First-principles data

Task: estimate the PBE result for Al2PAs (R3m).
Answer: average volume per atom 22.4 A^3/atom

Q: What does PBE+D3(BJ) give for LaLuAl2O6 (Pmma) (remark: doubtful)?
A: The harmonic mean of the directional hole effective masses is 1.479 m₀.

Task: estimate the EAM (force field) result for NiAl6 (R-3m) (-1.2% biaxial strain in the (0001) plane).
Answer: strain energy 2.016 meV/atom and average in-plane stress (σxx + σyy)/2 (tensile > 0) -1.853 GPa

Task: estimate the MACE-MPA-0 (machine-learned potential) result for monoclinic zirconium oxide (P21/c) (+2% [001] uniaxial strain).
Answer: average volume per atom 12.4 A^3/atom
As measured, unstrained ZrO2 (P21/c) has a volume of 11.72 Å³/atom (diffraction).

Q: What does PBEsol give for Li3As (P63/mmc)?
A: The average volume per atom is 16.0 A^3/atom.
As measured, it has a volume of 16.27 Å³/atom (diffraction).

Q: What does revTPSS give for Pd3P (Pnma) (+1.6% uniaxial strain along [010])?
A: The N(E) within ~0.4 eV of EF is 0.386 states/eV per atom.

Task: estimate the PBE0@PBE result for In2AlP2As (P3m1).
Answer: computed min. direct gap 1.839 eV

Task: estimate the PBEsol result for Mg3GaP (Pm-3m).
Answer: E_form -0.02 eV/atom

Q: What does r2SCAN give for zirconium orthogermanate (I-4m2)?
A: The elastic-constant Debye temperature TD is 492.1 K.

Task: estimate the PET-OMat-S (machine-learned potential) result for Ga4As3P (P-43m).
Answer: average volume per atom 23.1 A^3/atom

Task: estimate the PBE result for TmNi6Te6Se2 (R-3).
Answer: average volume per atom 20.9 A^3/atom

Q: What does PET-OMat-S (machine-learned potential) give for HgSbSe2 (R-3m)?
A: The E_form is -0.15 eV/atom.

Q: What does PBE+U give for CaNi2P2O8 (P-3)?
A: The E_form is -2.50 eV/atom.

Q: What does PBEsol give for ZrTi3Si3Ge (Pm) (ε_biax = -2.4% in the (001) plane)?
A: The average volume per atom is 15.1 A^3/atom.

Task: estimate the PBE result for La2ScAl3O9 (P-3m1) (lattice fixed to that of La2YAl3O9).
Answer: effective mass of electrons 0.90 m₀

Task: estimate the rSCAN result for titania(B) (C2/m) (remark: doubtful: it includes the strain energy of another functional's geometry).
Answer: energy relative to the Pbca phase 0.870 meV/atom